DFT results

In2AlGaMg2O8 in Pm by DFT-LDA (remark: doubtful) -> hole mass (harmonic mean over directions) 4.810 m_e
CoIrNi2CuAl5 in Pm by DFT (PBEsol) -> theoretical band gap 0.00 eV
cadmium zinc oxide (CdZn₂O₃) in Cm, No. 8, +1.5% [100] uniaxial strain by DFT (PBEsol) -> lattice constant a 12.35 Å, lattice constant b 3.316 Å, lattice constant c 8.014 Å, density 6.088 g/cm³, mean distance to the nearest neighbour 2.005 Å, shortest distance from Zn to its first shell of neighbours 1.951 Å
hafnium titanate in C2/m, No. 12, +4.5% (001) biaxial strain, out-of-plane dimension fixed by B3LYP+D3(BJ)-ATM -> theoretical smallest direct gap 5.068 eV
W2NiCuAl4 in P4/mmm, +1.6% biaxial strain in the (001) plane by PET-OMat-S (machine-learned potential) -> energy relative to the unstrained cell 6.165 meV/atom, mean in-plane stress, positive in tension 3.691 GPa
Fe-Pt-Ni compound Fe₂PtNi in Cmmm, No. 65, +3% (010) biaxial strain, out-of-plane dimension fixed by DFT (PBEsol) -> net moment 1.64 μB/atom
In₅P₄As in I4̄m2, No. 119, -0.75% (001) biaxial strain by PET-MAD-S 1.6+D3(BJ) (machine-learned potential) -> energy relative to the unstrained cell 0.710 meV/atom, mean in-plane stress, positive in tension -0.592 GPa
yttrium scandium indium nitride (Y₂ScInN₄) in R3m, No. 160 by SevenNet-0+D3(BJ) (machine-learned potential) -> energy of formation -1.42 eV/atom
cadmium tin selenide (Cd₄SnSe₅) in I4/mmm, No. 139, constrained to the Pb₄SnSe₅ lattice by DFT (PBEsol) -> mean distance to the nearest neighbour 2.935 Å, mean distance from the Cd site to its 6 nearest neighbours 3.025 Å
BiBaO₂Cl in Cmcm, No. 63, +1% (001) biaxial strain by DFT-LDA -> hole mass (harmonic mean over directions) 2.589 m_e, energy relative to the unstrained cell 1.205 meV/atom, mean in-plane stress, positive in tension 0.922 GPa
tungsten molybdenum oxide (WMoO₆) in P4/mmm, No. 123 by r2SCAN meta-GGA -> theoretical smallest direct gap 0.571 eV
WC-type NbN in P-6m2, +2% biaxial strain in the (0001) plane by PET-MAD-S 1.6 (machine-learned potential) -> volume 11.3 Å³/atom; vs experiment: unstrained NbN (P-6m2): volume 10.44 Å³/atom (diffraction)